Q: What does LDA give for SeSnTe in P3m1, no. 156 (-2.25% [1-100] uniaxial strain, lateral dimensions fixed)?
A: The near-Fermi-level density of states (DOS, window half-width ≈ 0.2 eV) is 0.469 states/eV per atom, the average Fermi velocity is 7.238 10⁵ m/s, the energy relative to the unstrained structure is 4.011 meV/atom and the uniaxial stress (tension positive) is -2.202 GPa.

Q: What does rev-vdW-DF2 give for Al2CTe in R3m, no. 160 ([1-100], [0001] shear strain component = +3%)?
A: The softest optical mode frequency at q = 0 (negative if unstable) is 109.6 cm-1.

Q: What does SevenNet-0 (machine-learned potential) give for B4Fe3Ni in Pmn2_1, no. 31 ((100) plane strained biaxially by +2.25%)?
A: The cell volume per atom is 8.1 Å3/atom.

Task: estimate the spline MEAM (force field) result for Si.
Answer: Vickers hardness predicted by an empirical model 7.276 GPa, aggregate compressional wave velocity VP 8.388 km s⁻¹, transverse sound velocity vt of the polycrystalline aggregate 4.548 km s⁻¹ and Debye temperature from elastic constants 556.5 K
When it is measured, the microindentation hardness is 11.27 GPa, the longitudinal speed of sound is 9 km/s (293 K), the transverse speed of sound is 5.3 km/s (cubic) and the Debye temperature is 650 K (diamond, 0 K).

Task: estimate the GGA-PBEsol result for AgCu5Sn2 in Pm (+2% biaxial strain in the (010) plane, other dimensions held).
Answer: nearest-neighbor distance averaged over all atoms 2.661 angstrom, shortest bond length from Ag to its first coordination sphere 2.687 angstrom and maximum first-shell Ag–neighbour separation r_max 3.029 angstrom

Task: estimate the MACE-MPA-0 (machine-learned potential) result for CGeSn6 in Pm, no. 6.
Answer: arithmetic mean of the Voigt and Reuss shear moduli 13.63 GPa and E_Hill 36.70 GPa

Task: estimate the GGA-PBE result for rock-salt GeS in Fm-3m.
Answer: cell volume per atom 20.3 Å3/atom
When GeS (Pnma) is measured, the volume is 20.54 Å³/atom (diffraction).

Task: estimate the GGA-PBE result for O6RuSr2Zr in C2/m, no. 12 (+3% [100] uniaxial strain).
Answer: unit-cell parameter a 10.19 angstrom, unit cell dimension b 5.678 angstrom, c 5.790 angstrom, mass per unit volume 5.735 g/cm³, nearest-neighbor distance averaged over all atoms 2.128 angstrom and shortest bond length from O to its first coordination sphere 2.001 angstrom